DFT results

C5H12O4 (space group I-4), under 2 GPa; HSE06+D3; lattice constant a 5.944 Å; lattice constant c 8.031 Å; density 1.594 g/cm³; mean distance to the nearest neighbour 1.071 Å; shortest distance from O to its first shell of neighbours 0.986 Å; longest distance from O to its first shell of neighbours 0.986 Å; vs measured: C5H12O4 (I-4) at ambient pressure: a = 6.087, c = 8.496 Å (15 K, diffraction)
C6Br6 (space group P21/c), +0.75% biaxial strain in the (100) plane; HSE06+D3; lattice constant a 8.584 Å; lattice constant b 4.197 Å; lattice constant c 17.42 Å; density 3.269 g/cm³; mean distance to the nearest neighbour 1.634 Å; shortest distance from C to its first shell of neighbours 1.397 Å
Sc4IrNi2Zn (space group R-3m); DFT-r2SCAN; lattice constant a 4.541 Å; lattice constant c 22.38 Å; density 6.914 g/cm³; mean distance to the nearest neighbour 2.750 Å; shortest distance from Sc to its first shell of neighbours 2.738 Å; longest distance from Sc to its first shell of neighbours 3.289 Å
C26H28N4O2 (space group P2_1/c), under 1 GPa; rVV10; lattice constant a 6.062 Å; lattice constant b 15.08 Å; lattice constant c 11.96 Å; density 1.427 g/cm³; mean distance to the nearest neighbour 1.144 Å; shortest distance from O to its first shell of neighbours 1.250 Å; vs measured: C26H28N4O2 (P21/c): a = 6.186 Å (single crystal, 243 K, single-crystal X-ray diffraction, on the paper's own axes)